Simulation summary

Task: estimate the HSE06 result for CsC6O3NH4 [P2_1/c].
Answer: computed band gap 3.83 eV

Task: estimate the HSE06 result for Bi4Te5S [Cm].
Answer: computed band gap 0.85 eV

Task: estimate the r2SCAN+rVV10 result for 1T-PdTe2.
Answer: computed band gap 0.00 eV
Experiment gives it a band gap of 0 eV (a metal, no gap).

Task: estimate the r2SCAN result for AlPaBr8 [Pm].
Answer: computed band gap 2.01 eV

Q: What does HSE06 give for RbBa2VO5 [I4/mcm]?
A: The computed band gap is 2.97 eV.

Q: What does HSE06 give for ZnAlCrS4 [P3m1]?
A: The computed band gap is 0.78 eV.

Q: What does r2SCAN+rVV10 give for AlZr3GeSiTe3 [Pmn21]?
A: The computed band gap is 0.00 eV.

Q: What does r2SCAN+rVV10 give for SbF5 [C2/c]?
A: The computed band gap is 4.79 eV.

Task: estimate the HSE06 result for Ca2LaYGa2O8 [Pmc2_1].
Answer: computed band gap 5.16 eV

Task: estimate the PBEsol result for Sc6Hf2Zr [Amm2].
Answer: computed band gap 0.00 eV

Q: What does an optimally tuned hybrid with spin-orbit coupling give for CdCl2 [P-3m1]?
A: The computed band gap is 6.57 eV.
As measured, CdCl2 (R-3m) has a band gap of 6.4 eV (single crystal, near-normal-incidence reflectance).

Q: What does HSE06 give for Th2GeSi3 [Imm2]?
A: The computed band gap is 0.00 eV.

Q: What does HSE06 give for ZnI2 [P1]?
A: The computed band gap is 3.45 eV.
In the lab, ZnI2 (I41/acd) shows a band gap of 4.75 eV.

Task: estimate the HSE06 result for SnMoAs22Te12Se24 [P1].
Answer: computed band gap 0.11 eV

Task: estimate the HSE06 result for AlHI2 [P2_1].
Answer: computed band gap 3.66 eV

Q: What does r2SCAN+rVV10 give for AcPaC2 [R-3m]?
A: The computed band gap is 0.00 eV.

Q: What does HSE06 give for Ag2Cu2TeO6 [C2/m]?
A: The computed band gap is 2.29 eV.

Task: estimate the r2SCAN result for Sr29Sm2O32 [I4/mmm] (remark: 4f levels left out).
Answer: computed band gap 3.16 eV

Task: estimate the HSE06 result for Ba2AuAs [Fm-3m].
Answer: computed band gap 0.92 eV

Q: What does HSE06 give for Ti3B27O9N25 [P1]?
A: The computed band gap is 1.87 eV.

Q: What does HSE06 give for AuScS2 [R-3m]?
A: The computed band gap is 2.21 eV.

Q: What does HSE06 give for HgAl2S4 [I-42m]?
A: The computed band gap is 3.04 eV.

Q: What does HSE06 give for YScAl2O6 [Pmn2_1]?
A: The computed band gap is 6.71 eV.

Q: What does HSE06 give for Li4HgGe2O7 [Cc]?
A: The computed band gap is 3.70 eV.